Calculated properties

Calculations on rhombohedral LiCa<sub>2</sub>AgCl<sub>6</sub> [R3] (pressurized to 1.5 GPa) with HSE yield an onset of strong absorption (10 per μm) of 6.856 eV, a reflectance at 589 nm of 7.232 %, a refractive index at 589 nm of 1.736, an extinction coefficient at 589 nm of 0.000, a refractive index at 193 nm of 2.153 and an extinction coefficient at 193 nm of 0.065.
With SG4, we obtain for wolframite-type GaTaO<sub>4</sub> ((001) biaxial strain, ε = +3%) a calculated smallest direct gap of 3.571 eV.
Calculations on Ni3Si [Pm-3m] (+3.6% shear strain between [110] and [001]) with DFT-LDA yield a density of states within about 0.2 eV of the Fermi level of 0.520 states/eV per atom, a mean Fermi velocity of 1.555 10⁵ m/s, an energy relative to the unstrained cell of 6.311 meV/atom and a shear stress of 5.554 GPa.
Calculations on monoclinic TaSn<sub>2</sub>PtS<sub>8</sub> [P2/m] with TPSS yield a density of states within about 0.4 eV of the Fermi level of 0.235 states/eV per atom.
With rev-vdW-DF2, we obtain for rhombohedral Ge<sub>2</sub>S<sub>3</sub>H<sub>2</sub> [R-3] ((0001) plane strained biaxially by +1.5%, remaining dimensions unchanged) an electron effective mass of 0.77 m_e.
Calculations on cubic In<sub>4</sub>Sn<sub>4</sub>Bi<sub>3</sub>Sb [P-43m] with HSE yield a calculated band gap of 0.00 eV.
Calculations on monoclinic TiTaNb<sub>2</sub>W<sub>4</sub> [C2/m] with PET-OMat-S (machine-learned potential) yield a bulk modulus of 219 GPa.
With rVV10, we obtain for triclinic C<sub>4</sub>H<sub>12</sub>I<sub>4</sub>N<sub>2</sub> [P-1] (pressurized to 9 GPa) an electron effective mass of 0.67 m_e.
With HSE, we obtain for rhombohedral Fe<sub>5</sub>Co<sub>2</sub>Ni [R3m] ((0001) biaxial strain, ε = +1.2%) a density of states within about 0.2 eV of the Fermi level of 0.249 states/eV per atom, a spin polarisation near the Fermi level of -8.05 % and a largest spin moment on one atom of 3.282 μB.
With MACE-MPA-0 (machine-learned potential), we obtain for rhombohedral Ga<sub>4</sub>BNP<sub>4</sub> [R3m] a volume of 17.2 Å³/atom.
With rev-vdW-DF2, we obtain for NbWSe5 [P21/m] (+1.6% biaxial strain in the (100) plane) a density of states within about 0.4 eV of the Fermi level of 0.234 states/eV per atom, an energy relative to the unstrained cell of 4.615 meV/atom and a mean in-plane stress, positive in tension of 2.160 GPa.
With RPA@r2SCAN, we obtain for TiCuAl2 [P4/mmm] a formation energy of -0.32 eV/atom.
With LAK, we obtain for W2Re3S6Se4 [Cm] (at 2 GPa) a density of states within about 0.4 eV of the Fermi level of 0.289 states/eV per atom.
Calculations on tetragonal Zr<sub>5</sub>Te<sub>4</sub> [I4/m] ((001) biaxial strain, ε = +1.6%) with r²SCAN yield a lattice constant a of 11.03 Å, a lattice constant c of 3.831 Å, a density of 6.882 g/cm³, a mean distance to the nearest neighbour of 2.957 Å, a shortest distance from Te to its first shell of neighbours of 2.937 Å and a longest distance from Te to its first shell of neighbours of 3.123 Å. In experiments on unstrained Zr5Te4 (I4/m), a = 10.766, c = 3.842 Å (293 K, diffraction).
Calculations on tetragonal TmMn<sub>2</sub>Sn<sub>2</sub> [I4/mmm] with r²SCAN (remark: doubtful) yield a formation energy of -0.32 eV/atom.
Calculations on monoclinic HfVO<sub>4</sub> [C2/m] ((001) plane strained biaxially by +2.4%, remaining dimensions unchanged) with HSE yield a magnetic moment of 0.17 μB/atom.
Calculations on tetragonal AgHgPS<sub>4</sub> [I-4] (at the lattice parameters of NaHgPS<sub>4</sub>) with GGA-PBEsol yield an electron effective mass of 0.19 m_e.
With PET-OMat-S (machine-learned potential), we obtain for RuSn2 [I4/mcm] (-1.6% uniaxial strain along [100]) an energy relative to the unstrained cell of 2.307 meV/atom and a uniaxial stress, positive in tension of -2.358 GPa.
Calculations on orthorhombic In<sub>3</sub>GaAl<sub>2</sub>P<sub>6</sub> [C222] with GW (G0W0 from HSE06) yield a calculated smallest direct gap of 2.452 eV.
Calculations on Fe2Rh8Zn2SnPb3 [I4/mmm] (-1.6% uniaxial strain along [001]) with r²SCAN yield a density of states within about 0.4 eV of the Fermi level of 0.527 states/eV per atom, a spin polarisation near the Fermi level of -43.65 %, a largest spin moment on one atom of 3.416 μB, an energy relative to the unstrained cell of 1.386 meV/atom and a uniaxial stress, positive in tension of -1.443 GPa.
Calculations on delafossite AgInO<sub>2</sub> [R-3m] with HSE (remark: doubtful) yield a hole mass (harmonic mean over directions) of 1.292 m_e.
With HSE, we obtain for tetragonal ordered Sr<sub>0.5</sub>Ca<sub>0.5</sub>F<sub>2</sub> [P4/mmm] ((001) biaxial strain, ε = -3%) (remark: doubtful) an energy relative to the unstrained cell of 13.73 meV/atom.
With GGA-PBEsol, we obtain for rhombohedral CaBi<sub>2</sub>SiO<sub>6</sub> [R3] a calculated band gap of 2.83 eV.
With GGA-PBEsol, we obtain for δ-TaNi<sub>3</sub> an elastic Debye temperature of 399.7 K.
Calculations on orthorhombic ScSe<sub>2</sub> [Pmmn] with r²SCAN (remark: doubtful: the cell's symmetry or starting geometry may have kept it from a lower structure) yield a density of states within about 0.4 eV of the Fermi level of 0.174 states/eV per atom.
With GGA-PBEsol, we obtain for Lu2O3 [Cmcm] (-1% biaxial strain in the (010) plane) a median energy of the optical transitions of 8.664 eV, an energy relative to the unstrained cell of 2.897 meV/atom and a mean in-plane stress, positive in tension of -3.372 GPa.
With r²SCAN, we obtain for rhombohedral ZnSiO<sub>3</sub> [R3c] a formation energy of -2.30 eV/atom. Experimentally, ZnSiO3 (phase not stated) has a formation enthalpy of -294.6 kcal/mol (298 K).
Calculations on tetragonal ordered CaHf<sub>0.5</sub>Ti<sub>0.5</sub>O<sub>3</sub> [I4/m] (+0.8% [100] uniaxial strain) with r²SCAN yield an energy relative to the unstrained cell of 0.474 meV/atom and a uniaxial stress, positive in tension of 1.790 GPa.
Calculations on orthorhombic C<sub>2</sub>Cl<sub>4</sub>N<sub>3</sub>P [Cmcm] (-2% [001] uniaxial strain) with rVV10 yield a hole mass (harmonic mean over directions) of 1.714 m_e, an energy relative to the unstrained cell of 1.025 meV/atom and a uniaxial stress, positive in tension of -0.931 GPa.
Calculations on tetragonal CaVNO<sub>2</sub> [I4/mcm] with DFT-LDA yield a density of states within about 0.2 eV of the Fermi level of 0.139 states/eV per atom.
With HSE, we obtain for rhombohedral Sc<sub>5</sub>CuSe<sub>6</sub>S<sub>2</sub> [R3m] ((0001) biaxial strain, ε = -1%) a lattice constant a of 7.670 Å, a lattice constant c of 19.22 Å, a density of 4.204 g/cm³, a mean distance to the nearest neighbour of 2.501 Å, a shortest distance from Sc to its first shell of neighbours of 2.460 Å and a longest distance from Sc to its first shell of neighbours of 2.741 Å.
Calculations on tetragonal Gd<sub>2</sub>CuO<sub>4</sub> [I4/mmm] with LDA+U yield a density of states within about 0.2 eV of the Fermi level of 0.133 states/eV per atom, a spin polarisation near the Fermi level of 25.96 % and a largest spin moment on one atom of 6.830 μB.